| Formula | Space group | Case | Method | Remark | Result | measured |
|---|---|---|---|---|---|---|
| W4SSe7 | P3m1 | neutral Se vacancy (site 3 of 7), 36-atom cell | GFN1-xTB (tight binding) | - | calculated maximum gap around the Fermi energy 0.440 eV; calculated energy gap between occupied and unoccupied states 0.440 eV | - |
| (1 1 0) NaKH2 surface | P4/mmm, no. 123 | 15.4 Å thin film | DFT-PBEsol | - | VBM depth below vacuum 3.63 eV | - |
| (0 0 1) C54 titanium disilicide surface | - | 6.4 Å thin film | DFT-PBE | - | electronic DOS in a window of about ±0.2 eV centered on the Fermi energy 0.927 states/eV per atom | - |
| GaInN2 | P3m1, no. 156 | neutral N vacancy (site 5 of 6), cell size N_atoms = 36 | DFT (LDA) | - | mean outward relaxation of the nearest neighbours around the defect -0.079 Å; maximum host-atom displacement Δr_max 0.168 Å | - |
| Co4NiSi10 | P-1 | Au substituting for Co (site 2 of 2), 1 in 8 | DFT-PBEsol | - | electronic DOS in a window of about ±0.4 eV centered on the Fermi energy 0.244 states/eV per atom | - |
| L12 Pd3Fe | Pm-3m | (111) surface, 6.6 Å film | LDA (VWN) | - | electronic DOS in a window of about ±0.2 eV centered on the Fermi energy 0.972 states/eV per atom; spin polarization near E_F -48.12 %; maximum atom-resolved spin moment 3.250 μ_B | - |
| Al4C2SO | Pm | - | RPBE | doubtful: it includes the strain energy of another functional's geometry | ΔE_mix vs. R3m Al2CO and R3m Al2CS 12.72 meV atom⁻¹ | - |
| WTeMo2O12 | Imm2, no. 44 | - | DFT (LDA) | - | average distance from Te to its 5 nearest neighbors 1.893 Å | - |
| Ge | Ia-3 | - | revPBE | - | cell volume per atom 23.3 Å³ per atom | Ge (Fd-3m): volume = 22.64 Å³/atom (298 K, diffraction) |
| Sn2ZrHfSe8 | - | atomically thin sheet | DFT-r2SCAN | - | ΔE_mix vs. isostructural 2D ZrSnSe4 and 2D HfSnSe4 0.109 meV atom⁻¹ | - |
| Na3H6VO7 | R3, no. 146 | neutral Na vacancy, cell size N_atoms = 34 | DFT-PBE | - | mean outward relaxation of the nearest neighbours around the defect 0.138 Å; maximum host-atom displacement Δr_max 0.398 Å | - |
| (11-20) AlCuAg surface | P3m1, no. 156 | 7.0 Å thin film | revPBE+D3(BJ) | - | calculated energy band gap 0.00 eV | - |
| GeSi5N8 | Pm, no. 6 | neutral N vacancy (site 8 of 8), 28-atom cell, μ_i = μ_i(pure element) | DFT (LDA) | doubtful: it includes the strain energy of another functional's geometry | formation energy 6.45 eV | - |
| beta-gallium monosulfide | P63/mmc, no. 194 | - | PBE+D3 | - | calculated maximum gap around the Fermi energy 1.544 eV; calculated energy gap between occupied and unoccupied states 1.544 eV | band gap = 2.5 eV |
| (0 1 0) SnZnHf4 surface | C2/m, no. 12 | 3.6 Å thin film | DFT-PBEsol | - | mean nearest-neighbour (NN) spacing 2.811 Å; slab thickness d between the centres of the outermost atoms 1.964 Å; closest atom–atom distance 2.780 Å | - |
| Hf4Ni4Pb3Si | P-43m | - | SevenNet-0 (machine-learned potential) | - | arithmetic mean of the Voigt and Reuss shear moduli 36.00 GPa; VRH Young's modulus 99.41 GPa; Γ-point frequency of the computational cell's topmost phonon branch 255.3 cm⁻¹; ΔE_mix vs. F-43m HfNiSi and F-43m HfNiPb 17.27 meV atom⁻¹ | - |
| disodium telluride (Na2Te) | Fm-3m, no. 225 | (1 1 0) facet, 10.4 Å thin film | DFT (LDA) | doubtful: it includes the strain energy of another functional's geometry | surface energy 0.32 J/m² | - |
| NiPt2Co | Pmmm, no. 47 | - | PET-OMat-S (machine-learned potential) | - | cell volume per atom 13.4 Å³ per atom | - |
| chalcopyrite CdGeP2 | I-42d | - | vdW-DF-cx | - | average electron effective mass 0.06 m_0 | - |
| (1 0 0) InAg3 surface | C2/m, no. 12 | 15.1 Å thin film | DFT-PBE | - | mean nearest-neighbour (NN) spacing 2.922 Å; slab thickness d between the centres of the outermost atoms 13.09 Å; closest atom–atom distance 2.870 Å | - |
| nickel monosilicide (NiSi) | Pmmn, no. 59 | (1 0 0) facet, 10.4 Å thin film | vdW-DF-C09 | - | calculated energy band gap 0.00 eV | bulk NiSi (Pnma): band gap = 0 eV (metallic, no gap) |
| (1 1 0) NiPtCo surface | I4mm, no. 107 | 9.3 Å thin film | DFT-PBEsol | - | surface energy 2.49 J/m² | - |
| SnPbI6 | R3, no. 146 | atomically thin sheet, 1-layer slab | r2SCAN+D3(BJ) | - | CBM depth below vacuum 5.33 eV | - |
| GaY3N4 | P3m1 | neutral N vacancy (site 2 of 4), 32-atom cell | DFT-PBE | - | maximum host-atom displacement Δr_max 0.082 Å | - |